Computed values

vdW-DF-cx gives Ga<sub>5</sub>Gd<sub>3</sub>O<sub>12</sub> garnet a modulus of elasticity in shear (isotropic) of 80.0 GPa, an isotropic modulus of elasticity E of 207 GPa, an isotropic Poisson ratio ν of 0.292, an elastic modulus C<sub>11</sub> of 267 GPa, an elastic modulus C<sub>12</sub> of 114 GPa and an elastic modulus C<sub>13</sub> of 114 GPa. In the lab, it shows a shear modulus of 88 GPa (garnet, single crystal, average from measured elastic constants, Brillouin scattering), a Young's modulus of 225 GPa (garnet, single crystal), a Poisson's ratio of 0.28 (garnet, single crystal, average from measured elastic constants, Brillouin scattering), a C11 of 287.03 GPa (garnet, single crystal, 293 K) and a C12 of 116 GPa (garnet). PET-OMATPES (a learned potential that was trained on r2SCAN), at its own relaxed structure and not DFT's predicts that hauerite (MnS<sub>2</sub>) has a mean atomic volume of 19.0 Å3/atom. When MnS2 (Pa-3) is measured, the volume is 18.76 Å³/atom (diffraction). DFT-PBEsol predicts that rhombohedral BiI3 (R-3) has a heat of formation of -0.44 eV atom⁻¹. Experimentally, BiI3 (R-3) has a formation enthalpy of -151 kJ/mol (298 K). revTPSS gives CHf<sub>2</sub>In MAX phase (No. 194) a cell parameter a of 3.294 Å and a unit-cell edge length c of 14.711 Å. As measured, CHf2In (P63/mmc) has a = 3.308 Å (powder, X-ray diffraction). RPBE gives spinel Ga<sub>2</sub>O<sub>4</sub>Zn a high-frequency dielectric constant of 4.32. Experimentally, it has an electronic permittivity of 3.78 (single crystal, infrared ellipsometry). HSE06 with spin-orbit coupling gives 1T-Te<sub>2</sub>Ti (structure relaxed with r2SCAN+rVV10) a calculated electronic band gap of 0.00 eV. Experimentally, Te2Ti (P-3m1) has a band gap of 0 eV (metallic, no gap). HSE06+D3 gives orthorhombic BiO<sub>4</sub>Ta a cell parameter a of 5.605 Å, a cell length b of 11.677 Å and a unit-cell edge length c of 4.933 Å. When it is measured, a = 5.638, b = 11.773, c = 4.961 Å (diffraction, on the paper's own axes). B3LYP gives rhombohedral BKO<sub>2</sub> (No. 167) a cell parameter a of 12.823 Å and a unit-cell edge length c of 7.554 Å. When BKO2 (R-3c) is measured, a = 12.79, c = 7.33 Å. vdW-DF3-opt2 predicts that orthorhombic Cl<sub>4</sub>Cs<sub>2</sub>Hg (No. 62) has a calculated electronic band gap of 2.74 eV. hybrid DFT (HSE06) gives monoclinic AsK<sub>3</sub>S<sub>11</sub>Ta<sub>2</sub> (No. 9) a cell parameter a of 14.481 Å, a cell length b of 12.948 Å, a unit-cell edge length c of 9.696 Å and a unit cell parameter beta of 98.95 °. optB88-vdW gives cubic S<sub>3</sub>Tm<sub>2</sub> (No. 206) (remark: 4f levels left out) a calculated electronic band gap of 2.25 eV. Measurements on S3Tm2 (cubic) find a band gap of 2.43 eV. BLYP gives tetragonal MnO<sub>4</sub>Pb<sub>2</sub> (No. 114) a mean atomic volume of 16.8 Å3/atom. In experiments on it, the volume is 14.98 Å³/atom (diffraction). r2SCAN0 gives Zn2EuP2 (P-3m1) a heat of formation of -0.90 eV atom⁻¹. optB88-vdW predicts that orthorhombic Al<sub>2</sub>BeO<sub>4</sub> (No. 62) has an elastic modulus C<sub>33</sub> of 499 GPa, an elastic modulus C<sub>44</sub> of 139 GPa and an elastic modulus C<sub>66</sub> of 137 GPa. LAK predicts that bixbyite In<sub>2</sub>O<sub>3</sub> has a cell parameter a of 10.249 Å. In experiments on it, a = 10.117 Å (C-rare earth, 298 K). HISS predicts that Ba2BiInS5 (Cmc21) (on the r2SCAN+rVV10 structure) has a calculated electronic band gap of 2.61 eV. In the lab, Ba2BiInS5 (Cmc21) shows an optical gap of 1.55 eV (powder, 298 K, diffuse reflectance). DFT-PBEsol gives α-Mg<sub>2</sub>O<sub>4</sub>Si a calculated lowest direct bandgap of 4.71 eV. Experimentally, it has a band gap of 7.8 eV (forsterite). r2SCAN+D4 gives wurtzite MgTe (No. 186) a cell parameter a of 4.561 Å and a unit-cell edge length c of 7.427 Å. In experiments on it, a = 4.54, c = 7.39 Å (wurtzite, 298 K). revTPSS predicts that rock salt SY (No. 225) has a heat of formation of -2.16 eV atom⁻¹. PBE+D3 gives monoclinic B<sub>3</sub>Ca<sub>4</sub>LaO<sub>10</sub> (No. 8) a modulus of elasticity in shear (isotropic) of 39.1 GPa, an isotropic modulus of elasticity E of 104 GPa, an isotropic Poisson ratio ν of 0.324, an elastic modulus C<sub>11</sub> of 152 GPa, an elastic modulus C<sub>12</sub> of 65.0 GPa and an elastic modulus C<sub>13</sub> of 80.8 GPa. r2SCAN+rVV10, harmonic gives InTe (Fm-3m) (remark: the same as without the splitting, since it is a metal in r²SCAN+rVV10) a frequency of the highest optical mode at Γ with LO–TO splitting of 87.4 cm⁻¹. optB88-vdW gives triclinic B<sub>2</sub>Fe<sub>2</sub>O<sub>5</sub> (No. 2) a calculated lowest direct bandgap of 0.39 eV. In experiments on it, the band gap is 3.6 eV (absorption edge from diffuse reflectance). vdW-DF-cx gives hexagonal AlCe<sub>3</sub> (No. 194) a heat of formation of -0.12 eV atom⁻¹. In experiments on it, the formation enthalpy is -22 kcal/mol (298 K). r2SCAN0 gives rutile O<sub>2</sub>Sn (remark: of the electrons alone, at long wavelengths) an optical refractive index of 1.91 and a refractive index anisotropy (Δn) of 0.0905. In the lab, it shows a refractive index of 2 (mean index) and a size of the birefringence of 0.097 (cassiterite (rutile), at 589 nm). rVV10 gives NaVSi2O6 (C2/c) a modulus of elasticity in shear (isotropic) of 66.4 GPa, an isotropic modulus of elasticity E of 167 GPa, an isotropic Poisson ratio ν of 0.255, an elastic modulus C<sub>11</sub> of 217 GPa, an elastic modulus C<sub>12</sub> of 87.2 GPa and an elastic modulus C<sub>13</sub> of 52.1 GPa. vdW-DF2 gives hexagonal Na3Sb (P63/mmc) a calculated electronic band gap of 0.37 eV. Measurements on it find a band gap of 1.1 eV (α). BLYP predicts that hexagonal Sc<sub>5</sub>Si<sub>3</sub> (No. 193) has a heat of formation of -0.69 eV atom⁻¹. Measurements on Sc5Si3 (P63/mcm) find a formation enthalpy of -719.1 kJ/mol (solute-solvent drop calorimetry at 1473 K). r2SCAN0 predicts that tetragonal Nd4InSbS9 (P43212) (structure relaxed at the r²SCAN level) (remark: 4f levels left out) has a calculated electronic band gap of 4.07 eV. Experimentally, Nd4InSbS9 (tetragonal) has a band gap of 2.12 eV. DD-r2SCANH predicts that half-Heusler HoNiSb (based on the r2SCAN crystal structure) (remark: 4f levels left out) has a calculated electronic band gap of 0.56 eV. Measurements on HoNiSb (F-43m) find a band gap of 0.15 eV (thermal activation gap). r2SCAN+rVV10 predicts that CeNiC2 (Amm2) has an elastic modulus C<sub>33</sub> of 259 GPa, an elastic modulus C<sub>44</sub> of 120 GPa and an elastic modulus C<sub>66</sub> of 77.2 GPa. HSEsol predicts that palmierite-type Ba<sub>3</sub>O<sub>8</sub>V<sub>2</sub> has a heat of formation of -3.04 eV atom⁻¹. DFT-PBE predicts that monoclinic I<sub>5</sub>LaO<sub>16</sub>V (No. 14) has a net magnetic moment μ of 0.04 μB/atom.